Calculated properties

When half-Heusler ZrIrSb is calculated with DFT-PBEsol, the elastic constant C44 is 77.81 GPa, the Poisson's ratio (Hill average) is 0.304, the longitudinal speed of sound in a polycrystal is 4.942 km/s, the transverse speed of sound in a polycrystal is 2.624 km/s and the elastic Debye temperature is 317.8 K. In experiments on it, the longitudinal speed of sound is 4.479 km/s (polycrystal, 97% dense, 295 K, ultrasonic measurement), the transverse speed of sound is 2.486 km/s (polycrystal, 97% dense, 295 K, ultrasonic measurement) and the Debye temperature is 297 K (polycrystal, 97% dense, from elastic constants, from ultrasonic sound speeds).

We ran DFT-PBEsol on cobalt gallium germanide (CoGaGe) [F-43m, No. 216] and found that its elastic constant C44 is 49.26 GPa, its Drude plasma energy (mean over directions) is 6.645 eV, its resistivity times mean free path, ρλ (mean over directions) is 7.145 10⁻¹⁶ Ω m², its Poisson's ratio (Hill average) is 0.357, its longitudinal speed of sound in a polycrystal is 5.071 km/s and its transverse speed of sound in a polycrystal is 2.393 km/s.

When barium indium aluminum telluride (BaInAlTe4) [P4/nbm, No. 125] is calculated with PET-MAD-S 1.6 (machine-learned potential), the elastic constant C44 is 12.24 GPa, the Poisson's ratio (Hill average) is 0.266, the longitudinal speed of sound in a polycrystal is 2.786 km/s, the transverse speed of sound in a polycrystal is 1.573 km/s and the elastic Debye temperature is 155.0 K.

When potassium sodium vanadium oxide (K2NaVO8) [I-42m, No. 121] is calculated with MACE-MPA-0 (machine-learned potential) (remark: doubtful: it relaxed to a cell whose proportions differ from the given one's by over 8%), the elastic constant C44 is 9.18 GPa, the highest zone-centre vibration of the computed cell is 887.9 cm⁻¹, the energy of mixing from K3VO8 and Na3VO8 in the I-42m structure is 25.70 meV/atom and the Poisson's ratio (Hill average) is 0.391.

When AuAlS2 [R-3m] is calculated with PET-MAD-S 1.6 (machine-learned potential), the elastic constant C44 is 11.71 GPa and the Poisson's ratio (Hill average) is 0.336.

When Co2NbSi2 [I4/mmm] is calculated with PET-OMat-S (machine-learned potential), the elastic constant C44 is 92.16 GPa, the Poisson's ratio (Hill average) is 0.290, the longitudinal speed of sound in a polycrystal is 6.912 km/s, the transverse speed of sound in a polycrystal is 3.758 km/s and the elastic Debye temperature is 532.6 K.

We ran DFT-HSE06 on intermetallic LaTi2Ir3 [P4/mmm, No. 123] and found that its elastic constant C44 is 83.29 GPa, its Poisson's ratio (Hill average) is 0.280, its longitudinal speed of sound in a polycrystal is 4.869 km/s, its transverse speed of sound in a polycrystal is 2.692 km/s and its elastic Debye temperature is 347.1 K.

When BiSeI [P6_3mc, No. 186] is calculated with PET-OMAD-S+D3(BJ) (machine-learned potential), the elastic constant C44 is 15.89 GPa and the Poisson's ratio (Hill average) is 0.285.

When lead cadmium tin sulfide (PbCdSnS3) [P3m1, No. 156] is calculated with PET-OMat-S (machine-learned potential), the elastic constant C44 is 24.31 GPa, the Poisson's ratio (Hill average) is 0.341, the longitudinal speed of sound in a polycrystal is 3.717 km/s, the transverse speed of sound in a polycrystal is 1.825 km/s and the elastic Debye temperature is 210.8 K.

When Y2ZnGeO6 [R3, No. 146] is calculated with SevenNet-0 (machine-learned potential), the elastic constant C44 is 48.32 GPa, the Poisson's ratio (Hill average) is 0.303, the longitudinal speed of sound in a polycrystal is 5.668 km/s, the transverse speed of sound in a polycrystal is 3.014 km/s and the elastic Debye temperature is 438.7 K.

We ran PET-MAD-S 1.6 (machine-learned potential) on tungsten vanadium nitride (WVN2) [P-6, No. 174] and found that its elastic constant C44 is 156.8 GPa, its Poisson's ratio (Hill average) is 0.263, its longitudinal speed of sound in a polycrystal is 6.897 km/s, its transverse speed of sound in a polycrystal is 3.913 km/s and its elastic Debye temperature is 614.1 K.

We ran MACE-MPA-0 (machine-learned potential) on SnSi6C [P-42m] and found that its elastic constant C44 is 32.34 GPa, its Poisson's ratio (Hill average) is 0.342, its Vickers hardness (empirical estimate) is 3.942 GPa, its longitudinal speed of sound in a polycrystal is 5.733 km/s, its transverse speed of sound in a polycrystal is 2.809 km/s and its elastic Debye temperature is 353.4 K.

We ran SevenNet-l3i5 (machine-learned potential) on MgZnGeSiP4 [I-4, No. 82] and found that its elastic constant C44 is 37.76 GPa, its highest zone-centre vibration of the computed cell is 422.7 cm⁻¹, its Poisson's ratio (Hill average) is 0.318, its longitudinal speed of sound in a polycrystal is 5.918 km/s, its transverse speed of sound in a polycrystal is 3.059 km/s and its elastic Debye temperature is 369.6 K.

We ran DFT-PBEsol on francium manganese bromide (FrMnBr3) [P6_3/mmc, No. 194] (remark: not the ground state) and found that its elastic constant C44 is 3.69 GPa, its highest zone-centre vibration of the computed cell is 221.3 cm⁻¹, its largest spin moment on one atom is 4.460 μB, its Poisson's ratio (Hill average) is 0.298, its longitudinal speed of sound in a polycrystal is 2.122 km/s and its transverse speed of sound in a polycrystal is 1.137 km/s.

We ran PET-MAD-S 1.6 (machine-learned potential) on W2Nb2CN [P3m1, No. 156] and found that its elastic constant C44 is 52.12 GPa, its Poisson's ratio (Hill average) is 0.382, its longitudinal speed of sound in a polycrystal is 5.358 km/s, its transverse speed of sound in a polycrystal is 2.340 km/s and its elastic Debye temperature is 333.7 K.

We ran PET-OMAD-S (machine-learned potential) on calcium copper phosphide (CaCu2P2) [P-3m1, No. 164] and found that its elastic constant C44 is 36.32 GPa, its Poisson's ratio (Hill average) is 0.313, its longitudinal speed of sound in a polycrystal is 5.307 km/s, its transverse speed of sound in a polycrystal is 2.768 km/s and its elastic Debye temperature is 359.8 K.